DFT results

cubic LaHg₂Cd (Fm-3m) was studied in DFT-r2SCAN, where its V/N equals 25.2 A^3/atom.
Within r2SCAN+rVV10, cubic La₆Sn₂ON (Fm-3m) is found to have a V/N of 25.9 A^3/atom.
Ti4Rh7Si6 (Im-3m) was studied in DFT-r2SCAN, where its V/N equals 14.1 A^3/atom.
Within DFT-r2SCAN, hexagonal BaCuAu (P-6m2) is found to have a V/N of 26.5 A^3/atom.
monoclinic La₆Ir₃Pt (P2₁/m) was studied in DFT-r2SCAN, where its V/N equals 29.2 A^3/atom.
trigonal Ba₆Pd₂Ag (P-31m) was studied in DFT-r2SCAN, where its V/N equals 47.1 A^3/atom.
monoclinic Mg(BF₄)₂ (C2/c) was studied in r2SCAN+rVV10, where its V/N equals 11.7 A^3/atom.
orthorhombic Hf₂RhPt (Pmc2₁) was studied in DFT-r2SCAN, where its V/N equals 18.2 A^3/atom.
monoclinic Ba₂PtAu₆Zn (C2/m) was studied in DFT-r2SCAN, where its V/N equals 24.3 A^3/atom.
cubic Fr₂NaDyBr₆ (Fm-3m) was studied in r2SCAN+rVV10, where its V/N equals 35.6 A^3/atom.
Within DFT-r2SCAN, Y6C2AsSe3 (C2/m) is found to have a V/N of 21.6 A^3/atom.
Within DFT-r2SCAN, tetragonal NaCdInF₆ (P4₂nm) is found to have a V/N of 14.6 A^3/atom.
Within r2SCAN+rVV10, Y6Ge2SiTe3 (C2/m) is found to have a V/N of 27.4 A^3/atom.
Within DFT-r2SCAN, tetragonal TiCr₃Ni₁₂ (P4/mmm) is found to have a V/N of 11.1 A^3/atom.
orthorhombic Ba₈PtAu₃ (C222) was studied in DFT-r2SCAN, where its V/N equals 48.9 A^3/atom.
Within DFT-r2SCAN, monoclinic LiNbO₃ (C2/c) is found to have a V/N of 12.0 A^3/atom. Experiment gives LiNbO3 (R3c) a volume of 10.62 Å³/atom (300 K, diffraction).
Within DFT-r2SCAN, cubic LaIrF₆ (Fm-3m) is found to have a V/N of 20.2 A^3/atom.
Within DFT-r2SCAN, tetragonal FePd₄Pt₄ (I4/mmm) is found to have a V/N of 14.9 A^3/atom.
Within r2SCAN+U, monoclinic Mn₃SiS₂F₆ (C2) is found to have a V/N of 14.2 A^3/atom.
Within DFT-r2SCAN, hexagonal Mn₂Fe (P-62m) is found to have a V/N of 13.9 A^3/atom.
Within DFT-r2SCAN, trigonal TlFePuO₆ (P-31c) is found to have a V/N of 12.9 A^3/atom.
Within r2SCAN+U, monoclinic Ca₅CuO₆ (C2/m) is found to have a V/N of 13.1 A^3/atom.
Y4InSnN2 (P-6m2) was studied in DFT-r2SCAN, where its V/N equals 21.0 A^3/atom.
Within r2SCAN+U, Cs2Rb3PuO6 (C2/m) is found to have a V/N of 22.0 A^3/atom.